Formula & Space group & Functional & Result & measured \\
\hline
trigonal GdSiI & P-3m1 & r²SCAN+rVV10 & total magnetic moment per atom 0.00 Bohr magnetons per atom & - \\
monoclinic Au7Sb (gold antimonide) & C2/m & r2SCAN & 5d-projected local density of states at the Fermi level per eV per gold atom 0.083; 5s-projected local density of states at the Fermi level per eV per antimony atom 0.046; 5p-projected local density of states at the Fermi level per eV per antimony atom 0.49 & - \\
tetragonal La2Sc2Sn2O (lanthanum scandium tin oxide) & I4/mmm & r2SCAN & logarithmic volume derivative of the magnetic moment 0.25; bulk modulus under hydrostatic loading 74.9 GPa & - \\
tetragonal Sc2Ru2Ga intermetallic & P4/mbm & r2SCAN & abs(CQ) for Ru 82.2 MHz; highest nuclear quadrupole resonance frequency of ruthenium 23.4 MHz; Vzz(Ga) 13.4 ×10²¹ V/m²; EFG asymmetry parameter η at the Ga site 0.00; abs(CQ) for Ga 55.5 MHz; highest nuclear quadrupole resonance frequency of gallium 27.7 MHz & - \\
orthorhombic Cs5U2S4ICl8 & Immm & r²SCAN+rVV10 & average atomic basin volume of cesium from Bader analysis 38.1 Å^3; average atomic basin volume of uranium from Bader analysis 18.3 Å^3; average atomic basin volume of sulfur from Bader analysis 28.2 Å^3; average atomic basin volume of iodine from Bader analysis 60.0 Å^3; average atomic basin volume of chlorine from Bader analysis 33.0 Å^3 & - \\
orthorhombic Ti4V3Cr5 intermetallic & Amm2 & r2SCAN & enthalpy of formation 0.08 eV per atom & - \\
trigonal Ca2GeI6 & P-31m & r²SCAN+rVV10 & abs(CQ) for Ge 1.57 MHz; highest nuclear quadrupole resonance frequency of germanium 0.262 MHz; Vzz(I) 16.6 ×10²¹ V/m²; EFG asymmetry parameter η at the I site 0.08; abs(CQ) for I 276 MHz; highest nuclear quadrupole resonance frequency of iodine 82.6 MHz & - \\
triclinic Co2P2O7 & P-1 & r²SCAN+U & Pugh's ductility index (B/G) 2.45; compressional wave velocity 7.31 km s⁻¹; S-wave velocity VS 3.76 km s⁻¹; vm 4.21 km s⁻¹; Debye temperature θD 567 K; theoretical minimum κL 1.7 W/mK & - \\
Sr2MgPd3As4 & P-4m2 & r2SCAN & unscreened Drude plasma energy 3.65 eV; smallest principal value of unscreened ħω_p 2.22 eV; lowest bulk plasmon energy 13.63 eV; −ε1/ε2 at 633 nm 0.53; solar absorptivity of the opaque material 46 %; T_vis of a 10 nm film 64 % & - \\
rhombohedral CaAgAu4In2 intermetallic & R-3m & r2SCAN & In 5p PDOS per atom integrated over occupied states 2.5; EF-referenced center of mass of the occupied In 5p partial DOS -3.40 eV & - \\
triclinic Na6RhF12 (sodium rhodium fluoride) & P-1 & r2SCAN & Rh 4d PDOS per atom integrated over occupied states 6.4; VBM-referenced center of mass of the occupied Rh 4d partial DOS -4.50 eV; F 2p PDOS per atom integrated over occupied states 5.6; VBM-referenced center of mass of the occupied F 2p partial DOS -2.21 eV & - \\
Ti3Zn3C & Fd-3m & r2SCAN & Ti 3d PDOS per atom integrated over occupied states 3.0; EF-referenced center of mass of the occupied Ti 3d partial DOS -1.85 eV; Zn 3d PDOS per atom integrated over occupied states 9.9; EF-referenced center of mass of the occupied Zn 3d partial DOS -7.52 eV; C 2p PDOS per atom integrated over occupied states 3.5; EF-referenced center of mass of the occupied C 2p partial DOS -3.41 eV & - \\
orthorhombic EuGa2Te4 (europium gallium telluride) & Cccm & HSE06 & theoretical band gap 0.82 eV & EuGa2Te4 (Imma): band gap 1.1 eV (powder, 295 K, diffuse reflectance) \\
Ca8As5Br & I-4 & r²SCAN+rVV10 shifted to the HSE06 gap & zero-frequency electronic refractive index 2.80; electronic part of the relative permittivity (εel) 7.82; refractive index at 589 nm 3.33; long-wavelength birefringence 0.032; optical birefringence at 589 nm 0.089; threshold energy for direct absorption of 1 per micrometer 2.32 eV & - \\
monoclinic TlPtH2Cl8 & C2/m & r²SCAN+rVV10 & enthalpy of formation -0.71 eV per atom & - \\
trigonal HfTiSnC (hafnium titanium tin carbide) & P-3m1 & r2SCAN & G-modulus 89.5 GPa; E 222 GPa; Poisson's coefficient ν 0.24; calculated density 9.19 g cm⁻³; bulk modulus under hydrostatic loading 141 GPa; universal anisotropy 0.24 & - \\